Computed values

Q: What does revPBE give for marcasite-type osmium diantimonide?
A: The cell length a is 6.035 Å, the length of lattice vector b is 6.789 Å and the lattice constant c is 3.270 Å.
Experiment gives it a = 5.912, b = 6.653, c = 3.196 Å (diffraction, on the paper's own axes).

Q: What does DFT (LDA) give for zinc blende ZnTe?
A: The cell volume per atom is 26.9 Å³ per atom.
Experiment gives ZnTe (F-43m) a volume of 28.22 Å³/atom (diffraction).

Task: estimate the AM05 result for jacobsite (manganous ferrite).
Answer: cell length a 8.319 Å
Measurements on MnFe2O4 (Fd-3m) find a = 8.457 Å (spinel).

Task: estimate the vdW-DF2 result for cubic Ga1 Pd2 Zr1 in Fm-3m, no. 225.
Answer: E_form -0.60 eV/atom

Q: What does vdW-DF-cx give for Heusler Co2TiSn?
A: The cell volume per atom is 13.6 Å³ per atom.
In the lab, it shows a volume of 13.96 Å³/atom (diffraction).

Q: What does rev-vdW-DF2 give for PbCl2-type ThS2 in Pnma?
A: The calculated minimum direct energy gap is 0.89 eV.

Q: What does vdW-DF3-opt2 give for cubic Cr2 Se4 Zn1 in Fd-3m, no. 227?
A: The cell volume per atom is 20.7 Å³ per atom.

Task: estimate the vdW-DF-cx result for Rb2In2(Te4O10)(TeO3)2 in P-1.
Answer: cell volume per atom 17.2 Å³ per atom
Experimentally, it has a volume of 17.27 Å³/atom (298 K, diffraction).